Calculated properties

At the DFT-LDA level, CSi5 in C2/m shows a density of states within about 0.4 eV of the Fermi level of 0.078 states/eV per atom.
At the DFT (PBEsol) level, AgInSe2 in No. 10 shows a density of states within about 0.2 eV of the Fermi level of 0.146 states/eV per atom, a shear modulus (Hill average) of 15.58 GPa, a Young's modulus (Hill average) of 42.57 GPa, a Poisson's ratio (Hill average) of 0.366, a longitudinal speed of sound in a polycrystal of 3.359 km/s and a transverse speed of sound in a polycrystal of 1.544 km/s. Experimentally, AgInSe2 (tetragonal chalcopyrite, I-42d) has a longitudinal speed of sound of 3.296 km/s (ceramic, ultrasonic resonance interference) and a transverse speed of sound of 1.515 km/s (ceramic, ultrasonic resonance interference).
At the r2SCAN meta-GGA level, strontium thioaluminate in No. 97 shows a hole mass (harmonic mean over directions) of 1.383 m_e.
At the PET-OMat-S+D3(BJ) (machine-learned potential) level, HfS6TiZr in No. 156 (+1.5% [11-20] uniaxial strain, lateral dimensions fixed) (remark: without LO-TO splitting) shows a top optical phonon of 354 cm⁻¹.
According to r2SCAN meta-GGA, Cu2GeMgTe4 in No. 121 has a computed band gap of 0.36 eV.
According to OFR2, NbPSi in No. 129 has a volume of 15.0 Å³ per atom.
According to HSE06 hybrid DFT, AuFRaS in No. 129 has an energy of formation of -1.92 eV per atom.
At the WC level, scandium monogermanide in No. 62 (remark: doubtful: it includes the strain energy of another functional's geometry) shows an energy of formation of -0.91 eV per atom.
At the r2SCAN meta-GGA level, chalcopyrite silver aluminum sulfide (biaxially strained by -1.2% in the (001) plane) (remark: without LO-TO splitting) shows a top optical phonon of 449 cm⁻¹.
According to SOGGA, Zr3IrZnNiAl3 in P-6 has a density of states within about 0.2 eV of the Fermi level of 0.401 states/eV per atom.
According to PET-OMAD-S (machine-learned potential), ordered Ta1.5Nb0.5VC3 in No. 156 has a volume of 10.2 Å³ per atom.
According to HSE06 hybrid DFT, Se4W2Zn in No. 227 has an energy of formation of -0.04 eV per atom.
According to vdW-DF-cx, Ge2Ir in No. 58 (remark: doubtful: it includes the strain energy of another functional's geometry) has an energy of formation of -0.25 eV per atom.
At the r2SCAN meta-GGA level, TeO2 in Fdd2 shows a computed band gap of 3.54 eV. Measurements on TeO2 (P41212) find an optical gap of 3.5 eV.
At the SCAN level, ordered PbGe0.75Sn0.25 in No. 156 shows a volume of 33.1 Å³ per atom.
At the r2SCAN meta-GGA level, AlLaMgPd2 in No. 119 shows a resistivity times mean free path, ρλ (along c) of 21.25 10⁻¹⁶ Ω m².
According to DFT (PBEsol), AuBa2Pt in No. 38 (external pressure of 1.5 GPa) (remark: without LO-TO splitting) has a top optical phonon of 114 cm⁻¹.
According to DFT (PBEsol), β-tin telluride ((111)-plane biaxial strain: +2%, cell clamped out of plane) has an energy relative to the unstrained cell of 7.193 meV/atom and a mean in-plane stress, positive in tension of 1.945 GPa.
According to r2SCAN meta-GGA, Al4H4SSe3 in No. 1 (remark: doubtful: it includes the strain energy of another functional's geometry) has an energy of mixing from AlSeH and AlSH in the P1 structure of 3.733 meV/atom.
According to DFT (PBEsol), ordered Ba0.25Sr0.5Ca0.25Te in No. 10 has a transverse speed of sound in a polycrystal of 2.067 km/s and an elastic Debye temperature of 206.3 K.
According to DFT (PBEsol), Mg2Ga in P-62m has an energy of formation of -0.15 eV per atom. As measured, Mg2Ga (P-62c) has a formation enthalpy of -27.2 kJ/mol, or -0.0941 eV/atom (derived from measured fusion and liquid mixing enthalpies, fusion and mixing calorimetry).
According to r²SCAN+D3(BJ), Br2Cl6I3Sb in No. 2 (external pressure of 1.5 GPa) has a volume of 29.8 Å³ per atom.
At the PET-MAD-S 1.6 (machine-learned potential) level, CaF6NaRb2 in No. 225 shows a shear modulus (Hill average) of 14.38 GPa, a Young's modulus (Hill average) of 38.04 GPa, an elastic constant C11 of 69.95 GPa, an elastic constant C12 of 18.68 GPa, an elastic constant C44 of 9.56 GPa and a Poisson's ratio (Hill average) of 0.323.
According to DFT (PBEsol), CrNY2 in No. 166 ((0001)-plane biaxial strain: +3%, cell clamped out of plane) has a density of states within about 0.2 eV of the Fermi level of 0.811 states/eV per atom, a mean Fermi velocity of 2.482 10⁵ m/s, a spin polarisation near the Fermi level of 9.19 %, a largest spin moment on one atom of 3.729 μB, an energy relative to the unstrained cell of 20.01 meV/atom and a mean in-plane stress, positive in tension of 5.439 GPa.
According to DFT-LDA, AlCo2Cu in No. 69 has a density of states within about 0.4 eV of the Fermi level of 1.343 states/eV per atom, a spin polarisation near the Fermi level of -62.50 % and a largest spin moment on one atom of 0.916 μB.
At the DD-r²SCANH level, BaAl2Si2O8 in P-3 shows a computed band gap of 8.91 eV.
At the DFT-LDA level, Ca2O8Zr3 in No. 12 shows a computed smallest direct gap of 3.855 eV.
At the DFT (PBEsol) level, Nb2Si2Zr in No. 127 shows a lowest optical phonon at the zone centre (negative if imaginary) of 119.2 cm⁻¹, a resistivity from phonons at 300 K (in the basal plane) of 29.85 μΩ cm, a resistivity from phonons at 300 K (along c) of 20.42 μΩ cm, an electron-phonon coupling constant λ of 0.197 and an electrons' mean free path at 300 K of 11.01 nm.
According to r²SCAN+D4+SOC, Cu2ZnSiS2Te2 in C2 (+1.5% biaxial strain in the (001) plane) has an energy relative to the unstrained cell of 3.231 meV/atom and a mean in-plane stress, positive in tension of 1.574 GPa.
At the HSEsol level, AuCs2F6K in No. 225 (remark: doubtful: a missing or small moment may come from starting with too little spin, or none) shows a computed band gap of 0.00 eV.
At the HSE06 hybrid DFT level, Lu3Zr in No. 221 (using the Sc3Zr cell parameters) shows a computed band gap of 0.00 eV.
According to DFT (PBEsol), PbSi5Sn2 in No. 111 (-0.75% [001] uniaxial strain) has a volume of 25.5 Å³ per atom.